Al₅InAs₃P₃ in P3m1 | MACE-MPA-0 (machine-learned potential) | second-order elastic constant C44 29.29 GPa | ν_H 0.313 | H_V (empirical estimate) 5.273 GPa | isotropic aggregate V_P 6.099 km/s | isotropic aggregate V_S 3.183 km/s | Θ_D (elastic) 374.0 K
tetragonal LaOF in P4/nmm | DFT-PBEsol | atomic volume 15.7 Å³/atom; vs expt.: volume 16.32 Å³/atom (diffraction)
Li₂MgSiS₄ in I-42m | B3LYP | median photon energy of the optical transitions 8.827 eV
Al₂TeSe in P6₃mc | r2SCAN+D3(BJ) (remark: without LO-TO splitting) | maximum zone-center phonon frequency (no LO-TO splitting) 451 cm^-1
AlPtCoMn in F-43m, +0.5% biaxial strain in the (110) plane | DFT-PBEsol | magnetic moment per atom 1.25 μB per atom
Y2Mn3CoPb4 in P-4m2 | TM (remark: not the ground state; doubtful) | magnetic moment per atom 0.45 μB per atom
Fe₆MnGe₆ in Immm | SOGGA (remark: doubtful: it includes the strain energy of another functional's geometry) | E_f -0.19 eV atom⁻¹
CuCoAl2 in P4/mmm | WC | E_f -0.40 eV atom⁻¹
Cu₂Ag₂Co₃ in C2/m | MACE-MPA-0 (machine-learned potential) | shear modulus (VRH average) 35.13 GPa | E_VRH 96.05 GPa | ν_H 0.367 | isotropic aggregate V_P 4.271 km/s | isotropic aggregate V_S 1.959 km/s | Θ_D (elastic) 276.3 K
CaYB2S6 in R-3, at 2 GPa | DFT-r2SCAN | lattice parameter a 6.133 angstrom | cell parameter along the c axis 20.21 angstrom | density ρ 2.595 g/cm^3 | mean nearest-neighbor separation 1.991 angstrom | shortest Ca nearest-neighbour distance 2.789 angstrom | maximum first-shell Ca–neighbour separation r_max 2.789 angstrom
MoTiV₂S₈ in Pmm2 | DFT (LDA) | electronic DOS in a window of about ±0.4 eV centered on the Fermi energy 0.553 states/eV per atom | spin polarization ratio near the Fermi energy 10.38 % | maximum local spin moment 0.790 μ_B
CaCu5-type LaNi5 in P6/mmm, +1.12% shear strain between [0001] and [11-20] | DFT-PBEsol | mean nearest-neighbor separation 2.481 angstrom | shortest Ni nearest-neighbour distance 2.408 angstrom | maximum first-shell Ni–neighbour separation r_max 2.457 angstrom
HfFeMnGe₂ in I-4m2 | DFT (LDA) | E_f -0.35 eV atom⁻¹
RuTiBa₄O₈ in Cmmm | r2SCAN-L | magnetic moment per atom 0.14 μB per atom
Cu₄Zr₆LuY in I4mm | DFT-HSE06 | E_f -0.09 eV atom⁻¹
V₂LiNaSe₃S in C2/m, +1.5% biaxial strain in the (001) plane | DFT-HSE06 | lattice parameter a 28.72 angstrom | lattice parameter b 3.412 angstrom | cell parameter along the c axis 5.789 angstrom | density ρ 4.799 g/cm^3 | mean nearest-neighbor separation 2.513 angstrom | shortest V nearest-neighbour distance 2.366 angstrom